compound; symmetry; system; method; remark; computed electronic band gap [eV]; expt.
Tl16Hg7PtTe16 (thallium mercury platinum telluride); P1; -; HSE06; -; 0.41; -
magnesium chromate(VI); C2/m; -; HSE06; -; 3.78; -
O8SiSn6; F-43m; -; HSE06; -; 2.20; -
Ge2Sb2Se5; P-3m1; -; HSE06; -; 0.46; -
Y2ZrO5 (yttrium zirconium oxide); P21/c; -; HSE06; -; 6.15; -
Zn4V2O9 (zinc vanadium oxide); P21; -; HSE06; -; 4.25; -
LiPa3O8 (lithium protactinium oxide); I4/mmm; -; HSE06; -; 4.32; -
ZnV3O8 (zinc vanadium oxide); Iba2; -; r2SCAN; -; 1.04; -
Y8NbPd7Bi8; F-43m; -; HSE06; -; 0.00; -
Sc-Au-Al compound ScAuAl2; Cmcm; -; r2SCAN+rVV10; -; 0.00; -
CsTmW2O8; C2/c; -; HSE06; 4f levels left out; 5.01; -
Sc15RuW16N48 (scandium ruthenium tungsten nitride); P1; -; HSE06; -; 1.63; -
Al5La3O12 garnet; -; start: r²SCAN; GW (G0W0@r2SCAN); -; 6.12; -
Na2Sn4O9 (sodium tin oxide); P-3c1; -; HSE06; -; 3.42; -
In17Al18BP36; Pm; -; r2SCANh; -; 2.32; -
Ag2MgGeO4; I-4; -; HSE06; -; 1.97; -
K2PtCl6-type rubidium hexachlorotitanate(IV); -; -; HSE06; -; 3.45; -
Fe2Ga2Se5; C2/m; -; r2SCAN+rVV10; -; 0.31; -
distrontium germanide; Pnma; start: r²SCAN; GW (G0W0@r2SCAN); -; 0.88; -
BiInSe3 (bismuth indium selenide); R3m; -; rev-vdW-DF2; -; 0.63; BiInSe3 (alloy, R-3m): band gap 0.85 eV (film, optical)
Ba2MnRuO6; C2/m; -; HSE06; -; 1.96; -
aluminium orthovanadate; C2/m; -; r2SCAN+U; -; 2.75; -
6H-RbMgCl3; P63/mmc; -; evGW0; -; 8.64; -
Ti15SnS32 (titanium tin sulfide); R-3m; -; r2SCANh; -; 0.45; -
F32GeH16N16O48Xe15; Cm; -; HSE06; -; 3.94; -
Ga2Ge2O7; P21/c; -; DD-r2SCANH with spin-orbit coupling; -; 6.13; -
Ba3Zn2P4 (barium zinc phosphide); C2/m; start: HSE06; GW (G0W0@HSE06); -; 0.51; -
tetragonal double perovskite GaO6SbSr2; -; -; DD-r2SCANH with spin-orbit coupling; -; 4.45; band gap 3.83 eV (B-site ordered tetragonal double perovskite, powder, 300 K, diffuse reflectance)
MgZn3Se4 (magnesium zinc selenide); I-42m; -; HSE06; -; 2.69; -
Mg3ZnS4; I-42m; start: r²SCAN; GW (G0W0@r2SCAN); -; 5.04; -
PtGaO4 (platinum gallium oxide); I41md; -; HSE06; -; 0.21; -
C2MgO6Tl2; R-3m; -; HSE06; -; 4.71; -